| Formula | Space group | System | lab value | Theory | Mean atomic volume [Å³/atom] |
|---|---|---|---|---|---|
| Al3NiCs4O8 | P-4 | - | - | r²SCAN | 17.1 |
| Au3IrLu2La2 | Pmm2 | non-spin-polarized | - | r²SCAN | 24.2 |
| Ir2HoB2 | Fddd | - | - | GGA-PBE | 14.6 |
| perovskite HfCaO3 | - | - | - | HSE | 12.7 |
| Al2GaP3 | Cmc2_1 | - | - | r2SCANh | 20.4 |
| AlSrSbTe4 | Pnma | - | - | r²SCAN | 39.2 |
| CeLaSb | I4/mmm | - | - | r²SCAN | 31.8 |
| CrFeBr4 | P2_12_12 | - | - | r2SCAN+U+rVV10 | 25.6 |
| Ag6KF3 | R-3m | non-spin-polarized | - | r²SCAN | 18.0 |
| CuYGe | P6_3/mmc | - | - | r²SCAN | 19.1 |
| half-Heusler AlLiGe | - | - | volume 17.81 Å³/atom (293 K, diffraction) | r²SCAN | 17.7 |
| Ni5Li3O8 | R-3m | - | - | r2SCAN+U | 8.6 |
| Fe4ErBaO7 | C2 | - | - | r2SCAN+U | 13.6 |
| ordered Mg1.5Zn1.5Mn | Pn-3m | - | - | r²SCAN | 16.3 |
| VTlCs2S4 | I-42m | - | - | GGA-PBE | 34.0 |
| N2S4O2 | P-1 | - | - | r2SCAN+D4 | 18.5 |